HSEsol run on InGaAl2P4 (No. 38) finished: theoretical smallest direct gap = 2.102 eV
HSE06 run on Sr4ZnO5 (I4/mmm) finished: theoretical smallest direct gap = 3.878 eV
HSE06+D3 run on C5N4 (R3c), at 0.5 GPa finished: theoretical smallest direct gap = 7.528 eV
vdW-DF3-opt2 run on defect chalcopyrite CdAl2S4 (I-4) finished: theoretical smallest direct gap = 2.775 eV; vs lab value: band gap = 3.82 eV (single crystal, 295 K, transmittance and reflectance)
PBEsol run on Li2HfN2 (P-3m1) finished: theoretical smallest direct gap = 2.672 eV
LDA run on 1T-platinum disulphide (No. 164), under +2.25% shear between [1-100] and [0001] finished: theoretical smallest direct gap = 0.710 eV
r2SCAN0 run on CsRbAuBr (No. 216) finished: theoretical smallest direct gap = 4.800 eV
BEEF-vdW run on W2SeS2Te (No. 8), ε_[001] = +1%, uniaxial finished: theoretical smallest direct gap = 0.586 eV
HSE06 run on tetragonal scheelite bismuth vanadium tetraoxide finished: theoretical smallest direct gap = 3.488 eV
TPSSh run on InGaAs2O8 (No. 2), using the InGaSb2O8 cell parameters finished: theoretical smallest direct gap = 0.762 eV
PBEsol run on RbMgRhH6 (No. 216) finished: theoretical smallest direct gap = 2.911 eV
HSE06+D3(BJ) run on BiSb3P4Se4 (No. 1) finished: theoretical smallest direct gap = 1.531 eV
HSE06 run on ScGaN2 (No. 8), ε_[010] = +1%, uniaxial finished: theoretical smallest direct gap = 2.936 eV, elastic strain energy = 0.769 meV/atom, uniaxial stress (+ tensile, − compressive) = 1.960 GPa
evGW@r2SCAN run on magnesium telluride (MgTe) (No. 216), ε_[001] = -1%, uniaxial finished: theoretical smallest direct gap = 4.404 eV; vs lab value: unstrained MgTe (zincblende, F-43m): band gap = 3.4 eV (direct, low temperature)
PBEsol run on β-trisilicon tetranitride, under +1.12% shear between [0001] and [11-20] finished: theoretical smallest direct gap = 4.394 eV; vs lab value: unstrained Si3N4 (c (cubic), Fd-3m): band gap = 4.8 eV
DD-RSH-CAM run on K2HfCl4Br2 (No. 87) finished: theoretical smallest direct gap = 6.893 eV
mTASK run on Li2GeSe2Te (No. 44), under biaxial strain of +1.5% in the (001) plane finished: theoretical smallest direct gap = 2.079 eV
DD-PBE0 run on InAl2PAs2 (No. 156), ε_[0001] = +1%, uniaxial finished: theoretical smallest direct gap = 1.419 eV
DD-PBE0 run on LiLuSeTe (No. 156) finished: theoretical smallest direct gap = 3.640 eV
DD-r2SCANH run on In2Al2P3As (No. 160), (0001) biaxial strain, ε∥ = +3%, ε⊥ = 0 finished: theoretical smallest direct gap = 1.645 eV
DD-RSH-CAM+SOC run on lanthanum copper oxytelluride (LaCuOTe) (No. 129) finished: theoretical smallest direct gap = 2.526 eV; vs lab value: band gap = 2.4 eV (powder, optical measurement)
r2SCAN50 run on ScBiSe3 (P21/m) finished: theoretical smallest direct gap = 3.863 eV
WC run on LiBeZrAu (F-43m) finished: theoretical smallest direct gap = 0.775 eV
revM06 run on Cd4HgS5 (No. 160) finished: theoretical smallest direct gap = 2.933 eV
HSE06 run on La3TaO7 (C2221) finished: theoretical smallest direct gap = 5.355 eV; vs lab value: La3TaO7 (orthorhombic weberite, Cmcm): band gap = 4.6 eV
HSE06 run on NaAlS2 (I-42d), on the lattice of AgAlS2 finished: theoretical smallest direct gap = 5.142 eV
DD-RSH-CAM+SOC run on InAl4P4As (No. 160), ε_[1-100] = -2%, uniaxial finished: theoretical smallest direct gap = 2.785 eV
r2SCAN50 run on Al3P2As (No. 25) finished: theoretical smallest direct gap = 4.271 eV
HSE06 run on Cd7S2Se2Te3 (No. 160), using the Hg7S2Se2Te3 cell parameters finished: theoretical smallest direct gap = 0.830 eV
PBE0 run on kawazulite (Bi2Te2Se), ε_[1-100] = +1.5%, uniaxial finished: theoretical smallest direct gap = 1.110 eV; vs lab value: unstrained Bi2Te2Se (kawazulite, rhombohedral tetradymite-type, R-3m): band gap = 0.3 eV (single crystal, 295 K, infrared reflectance with Kramers-Kronig analysis)
mBJ run on Ga2Al3P3As2 (No. 44), under 2 GPa pressure finished: theoretical smallest direct gap = 2.298 eV
HSE12s run on RbKCl2 (No. 166) finished: theoretical smallest direct gap = 6.387 eV